Calculated properties

CsLaZnTe3 (space group Cmcm) by DFT (r2SCAN) => crystallographic density D_x 5.014 g/cm^3, average nearest-neighbor distance 2.977 Å, a 4.583 Å, lattice constant b 17.01 Å, unit-cell edge length c 12.23 Å, mean bond length at the Zn site for 4-fold coordination 2.730 Å [observed: density = 5.248 g/cm³ (orthorhombic, 153 K, calculated from X-ray cell), a = 4.536, b = 16.62, c = 12.085 Å (153 K, diffraction, on the paper's own axes)]
Be₃Zn₂O₅ (space group R3m, rhombohedral) by MACE-MPA-0+D3(BJ) (machine-learned potential) => bulk modulus B_0 168 GPa
Pt₃SSe₃Te₂ (space group P3m1, trigonal) by HSE06+D3(BJ) (remark: doubtful: it relaxed to a cell whose proportions differ from the given one's by over 8%) => calculated band gap E_g 0.00 eV
rhombohedral indium monoselenide, under biaxial strain of +2.4% in the (0001) plane by HSE06+D3(BJ) => calculated lowest direct band-gap energy E_dir 0.663 eV [observed: unstrained InSe (rhombohedral, R3m): smallest direct gap = 1.35 eV]
MgHfIrGa (space group F-43m) by DFT (r2SCAN) => hole eff. mass (directional harmonic avg.) 0.534 m0
Pt₅Pb (space group Cmmm, orthorhombic), same cell size and shape as Pt₅Ga by DFT (r2SCAN) => average nearest-neighbor distance 2.741 Å, ⟨d_NN⟩ (Pb site, 12-fold coordination) 2.782 Å
In2Ga3AlP6 (space group Pmm2) by HISS => calculated lowest direct band-gap energy E_dir 2.403 eV
TaIrCu (space group Cmcm, orthorhombic) by hybrid DFT (HSE06) => volume 15.2 Å³/atom
HfO2 (space group P42/nmc), +4.5% uniaxial strain along [001], other dimensions held by DFT (LDA) => calculated lowest direct band-gap energy E_dir 4.659 eV [observed: unstrained HfO2 (phase not stated): smallest direct gap = 5.9 eV]
InGaAl3N5 (space group R3m), +1.5% biaxial strain in the (0001) plane by DFT (PBEsol) => lowest q = 0 optical phonon frequency ν_opt (minus sign if imaginary) 74.87 cm⁻¹, lattice thermal conductivity (κ_xx + κ_yy + κ_zz)/3 at room temperature 66.93 W/mK, lattice thermal conductivity perpendicular to the c axis at room temperature 87.78 W/mK, mean κ_lat of the monoisotopic crystal at room temperature 68.49 W/mK
MgLa₃Y₂ (space group P4/mmm, tetragonal) by SevenNet-l3i5 (machine-learned potential) => volume 33.5 Å³/atom
Ga₅Al₂P₃Sb₄ (space group R3m, rhombohedral) by PET-OMAD-S+D3(BJ) (machine-learned potential) => volume 24.0 Å³/atom